Computed values

[r2SCAN] monoclinic BaSrBi2O6 (space group P21): highest phonon frequency = 589 cm-1, highest longitudinal phonon frequency at gamma = 589 cm-1, mean phonon frequency = 238 cm-1, Debye temperature of the mean phonon frequency = 456 K, widest phonon gap = 0 cm-1, zero point energy = 44.2 meV/atom
[r2SCAN] tetragonal Cu2CdO4 (space group I41/a) (remark: without LO-TO splitting): top optical phonon = 696 cm-1
[r2SCAN] rhombohedral Sc2S3 (space group R-3), at a temperature of 300 K: median free path (heat carriers) = 44 nm, median speed (heat carriers) = 3.4 km/s, median lifetime (heat carriers) = 11 ps
[r2SCAN] monoclinic Cu2ZnSiTe2Se2 (space group C2): static permittivity = 12
[r2SCAN] rhombohedral HfTa(PO4)3 (space group R3c) (remark: signs depend on the cell's orientation): ions' part of the Pockels coefficient (r33) = 0.72 pm/V, ions' part of the Pockels coefficient (r22) = -0.30 pm/V, ions' part of the Pockels coefficient (r13) = -0.27 pm/V, ions' part of the Pockels coefficient (r51) = 0.11 pm/V
[r2SCAN+rVV10] monoclinic Rb2Hg2PdBr8 (space group C2/m): volume = 31 Å³/atom; vs lab value: volume 31.24 Å³/atom (diffraction)
[r2SCAN + SOC] monoclinic BeSiAsP (space group Cc), mobile holes (h⁺): highest power factor over relaxation time (300 K) = 13 ×10¹⁰ W/(m K² s), highest power factor over relaxation time (600 K) = 42 ×10¹⁰ W/(m K² s), highest power factor over relaxation time (900 K) = 77 ×10¹⁰ W/(m K² s)
[r2SCAN] CaY2O4 (space group Cmcm), at 600 K: frequency below which heat is carried in 100 nm grains (50%) = 120 cm-1, frequency below which heat is carried in 100 nm grains (90%) = 312 cm-1
[r2SCAN] GeNb2O6 (space group R3) (remark: signs depend on the cell's orientation): piezoelectric stress coefficient (e11) = 0.02 C/m², piezoelectric stress coefficient (e14) = -0.01 C/m², piezoelectric stress coefficient (e15) = -0.45 C/m², piezoelectric stress coefficient (e22) = 0.63 C/m², piezoelectric stress coefficient (e31) = -0.10 C/m², piezoelectric stress coefficient (e33) = 0.14 C/m²
[PBEsol + SOC] hexagonal SrAu5 (space group P6/mmm): resistivity at 300 K (a) = 24 μΩ cm, resistivity at 300 K (c) = 9.4 μΩ cm
[HSE06 + SOC] Zr2Al4C5 (space group R-3m), electrons: Seebeck coefficient at 900 K (doping 1e+18 per cm³) = -21 μV/K, Seebeck coefficient at 900 K (doping 1e+19 per cm³) = -21 μV/K, Seebeck coefficient at 900 K (doping 1e+20 per cm³) = -22 μV/K, Seebeck coefficient at 900 K (doping 1e+21 per cm³) = -25 μV/K
[r2SCAN] BaSn(PO4)2 (space group C2/m): strongest Raman line = 359 cm-1, strongest Raman line percent of area = 43, strongest Raman line efficiency = 91 ×10⁻⁹ per cm per sr, total Raman efficiency = 210 ×10⁻⁹ per cm per sr, mean electronic permittivity = 2.78